Computed values

HNiO2 (Cmcm, No. 63) / DFT (PBEsol) / E_form: -0.96 eV/atom [experimental value: HNiO2 (phase not stated): formation enthalpy -391.2 kJ/mol, or -1.014 eV/atom (298 K)]
spinel Lu2CdS4, ε_biax = -0.8% in the (001) plane / HSE06@PBE / calculated Eg^dir: 2.149 eV [experimental value: unstrained Lu2CdS4 (Fd-3m): band gap 2.5 eV (powder, 300 K, optical)]
ordered Sn0.5Ge0.5O2 (Cmmm, No. 65), ε_biax = +1% in the (001) plane / DFT-LDA (remark: without LO-TO splitting) / ω_max(Γ): 772 cm⁻¹
3C-SiC, ε_biax = +1.5% in the (001) plane / PBEsol+D3 / average volume per atom: 10.6 Å³/atom [experimental value: unstrained SiC (F-43m): volume 10.35 Å³/atom (diffraction)]
rutile WO2 (P42/mnm), +2.4% biaxial strain in the (001) plane, other dimensions held / DFT-LDA (remark: doubtful) / near-Fermi-level density of states (DOS, window half-width ≈ 0.2 eV): 0.240 states/eV per atom
TaNbN2 (P-6), -3% uniaxial strain along [0001] / DFT (PBEsol) / near-Fermi-level density of states (DOS, window half-width ≈ 0.4 eV): 0.122 states/eV per atom
TiNbO4 (Cmmm) / PET-MAD-S 1.6 (machine-learned potential) / average volume per atom: 11.1 Å³/atom
FePdB2 (Amm2, No. 38), ε_biax = -1.2% in the (001) plane / PET-OMat-S (machine-learned potential) / energy relative to the unstrained structure: 2.115 meV per atom / mean biaxial stress (tension positive): -2.953 GPa
Nb3WPt4Si4 (Pm, No. 6) / MACE-MPA-0 (machine-learned potential) / K0: 268 GPa
Hg4ZnTe5 (I-4m2), +2.25% biaxial strain in the (110) plane, other dimensions held / DFT (PBE) / mean nearest-neighbour distance: 2.872 angstrom / shortest bond length from Zn to its first coordination sphere: 2.768 angstrom / first-shell Zn bond distance (max.): 2.768 angstrom
filled skutterudite LaRu4P12, under uniaxial strain of +0.5% in the [001] direction / r2SCAN meta-GGA / average volume per atom: 15.6 Å³/atom
ordered Ge0.5Si0.5O2 (P21, No. 4), under uniaxial strain of +3% in the [100] direction / DFT (PBE) / first-shell O bond distance (max.): 1.768 angstrom / average lateral strain: -0.123 %
GaAlNAs (P3m1, No. 156), ε_biax = -0.8% in the (0001) plane / DFT (PBEsol) / average volume per atom: 16.3 Å³/atom
MnSe (P63/mmc), +3.6% biaxial strain in the (11-20) plane, other dimensions held / DFT (PBEsol) (remark: not the ground state) / calculated energy band gap: 0.00 eV [experimental value: unstrained MnSe (NaCl type, Fm-3m): band gap 2.5 eV]
Cu6S4SeTe (P3m1, No. 156) / DFT (PBEsol) / density ρ: 5.409 g/cm^3 / mean nearest-neighbour distance: 2.244 angstrom / cell parameter a: 3.661 angstrom / c: 18.94 angstrom / mean bond length between the Cu site and its 4 nearest neighbours: 2.295 angstrom
CaMgF4 (Pmn21, No. 31) / HSE06@PBE / calculated energy band gap: 8.55 eV
CsBa2AsCl2 (P-6m2, No. 187), under uniaxial strain of +2.25% in the [11-20] direction / DFT (PBE) (remark: doubtful) / mean electronic dielectric constant ε∞: 4.701
ordered Ta0.8Nb0.2P (P-6m2, No. 187) / r2SCAN meta-GGA / average volume per atom: 15.8 Å³/atom
WReS3Se (P3m1, No. 156) / DFT-LDA / E_form: -0.73 eV/atom
Ta2O5 (Cmmm, No. 65) / DFT (PBE) / average volume per atom: 14.1 Å³/atom [experimental value: Ta2O5 (Pmmm): volume 12.73 Å³/atom (diffraction)]
defect chalcopyrite CdIn2Te4 (I-4), +1.6% uniaxial strain along [001] / DFT (PBEsol) (remark: doubtful) / static εr: 13.6
NiFe (P4/mmm) / BLYP / magnetic moment: 1.49 μB/atom [experimental value: Fe0.5Ni0.5 (alloy, Fm-3m): saturation moment per atom 1.65 μB (magnetisation)]
TiPtSe2Te2 (P-3m1, No. 164), at 1 GPa / rev-vdW-DF2 / volume change: -2.121 %
Ti2Si3C5 (R3m, No. 160) / rev-vdW-DF2 / average volume per atom: 11.5 Å³/atom
Al3Sn (Pm-3n, No. 223) / DFT (PBEsol) / average volume per atom: 19.6 Å³/atom
MgZnCu (Imma, No. 74), under uniaxial strain of +2.4% in the [100] direction / DFT-LDA / near-Fermi-level density of states (DOS, window half-width ≈ 0.2 eV): 0.236 states/eV per atom
Ga4C (P-43m, No. 215) / DFT-LDA / near-Fermi-level density of states (DOS, window half-width ≈ 0.2 eV): 0.321 states/eV per atom
AuBe (P213, No. 198) / PBEsol+SOC / E_form: -0.23 eV/atom
Ag4InBi (R3, No. 146) / PET-OMat-S (machine-learned potential) (remark: without LO-TO splitting) / ω_max(Γ): 204 cm⁻¹
O3-KCrS2 / SevenNet-0 (machine-learned potential) / average volume per atom: 20.7 Å³/atom [experimental value: volume 19.99 Å³/atom (diffraction)]
Pt / LAK / near-Fermi-level density of states (DOS, window half-width ≈ 0.2 eV): 1.873 states/eV per atom / ⟨vF⟩: 3.996 10⁵ m/s / Voigt–Reuss–Hill shear modulus: 31.94 GPa / Hill-averaged Young's modulus: 91.13 GPa / elastic stiffness constant C11: 246.4 GPa / elastic stiffness constant C12: 188.2 GPa [experimental value: shear modulus 61 GPa (fcc), Young's modulus 170 GPa (polycrystal, wire), C11 346.7 GPa (fcc, 298 K), C12 250.7 GPa (fcc, 298 K)]
Nb2N2O (I4/mmm, No. 139), at 4.5 GPa / DFT (PBEsol) / near-Fermi-level density of states (DOS, window half-width ≈ 0.2 eV): 0.600 states/eV per atom